First-principles data

## Zr5S4 (space group I4/m, No. 87), +1.5% equibiaxial strain in (001)
DFT (r2SCAN) results
volume per atom: 21 Å3/atom

## CsCrTeO6 (space group P312, No. 149), at 5 GPa
DFT (r2SCAN) results
volume per atom: 15 Å3/atom

## CrHgO2 (space group R-3m, No. 166)
DFT-PBEsol results
volume per atom: 13 Å3/atom

## In3Ga4PAs6 (space group R3m, No. 160)
PET-OMat-S (machine-learned potential) results
volume per atom: 26 Å3/atom

## In2Bi3Sb (space group P-6m2, No. 187), under uniaxial strain of -1.5% in the [0001] direction
DFT (r2SCAN) results
remark: doubtful: the k-mesh, or the interpolation on it, may be too coarse
volume per atom: 30 Å3/atom

## CaPdGe (space group P21/c, No. 14)
hybrid DFT (HSE06) results
volume per atom: 21 Å3/atom

## hexagonal Al4SiC4, at 3 GPa
PET-OMAD-S+D3(BJ) (machine-learned potential) results
volume per atom: 11 Å3/atom
lab value: Al4SiC4 (P63mc) at ambient pressure: volume = 11.20 Å³/atom (298 K, diffraction)

## Pt3SSe5 (space group P31m, No. 157), under uniaxial strain of +1.5% in the [11-20] direction
DFT (LDA) results
remark: doubtful: it relaxed to a cell whose proportions differ from the given one's by over 8%
volume per atom: 19 Å3/atom

## PbSi6CGe6 (space group Cm), +0.5% biaxial strain in the (001) plane
PET-OMAD-S (machine-learned potential) results
volume per atom: 20 Å3/atom

## ordered Ba0.25Sr0.75O (space group Cmmm, No. 65)
rigid-ion Morse (force field) results
volume per atom: 18 Å3/atom

## Mg2Al3GaTe8 (space group C2, No. 5)
DFT-PBEsol results
volume per atom: 32 Å3/atom

## HgZnSeTe (space group Pmn21, No. 31), under uniaxial strain of +0.5% in the [100] direction
DFT (r2SCAN) results
volume per atom: 29 Å3/atom

## MgRh6Ni (space group C2/m, No. 12)
DFT-PBEsol results
volume per atom: 13 Å3/atom

## Ti2Se3 (space group P21/m, No. 11)
DFT (r2SCAN) results
volume per atom: 21 Å3/atom

## Cd2Hg4S3Se3 (space group Cm, No. 8), -1.6% equibiaxial strain in (100)
DFT-PBEsol results
volume per atom: 27 Å3/atom

## rutile GeO2, under uniaxial strain of -0.5% in the [100] direction
rigid-ion Morse (force field) results
volume per atom: 9 Å3/atom
lab value: unstrained GeO2 (P42/mnm): volume = 9.22 Å³/atom (diffraction)

## Y3CoGaS7 (space group P63, No. 173), nonmagnetic calculation
DFT-PBEsol results
volume per atom: 19 Å3/atom

## InMgSb (space group R3m, No. 160)
DFT (r2SCAN) results
volume per atom: 28 Å3/atom

## AuO (space group P21/c, No. 14)
DFT-PBEsol results
volume per atom: 14 Å3/atom

## Ti8FeCo3In4 (space group P1, No. 1), at 8 GPa
PET-OMAD-S (machine-learned potential) results
volume per atom: 15 Å3/atom

## Ni7GaAs2 (space group I4/mmm, No. 139), -1% equibiaxial strain in (001)
MACE-MPA-0 (machine-learned potential) results
volume per atom: 13 Å3/atom

## Ba2Zn7Al (space group P-4m2, No. 115)
DFT-PBEsol results
volume per atom: 21 Å3/atom

## rutile VO2 (space group P42/mnm)
r2SCAN+D3(BJ) results
volume per atom: 10 Å3/atom
lab value: volume = 9.77 Å³/atom (diffraction)

## O (space group P42/mnm), at 1.5 GPa
PBEsol+D3 results
volume per atom: 15 Å3/atom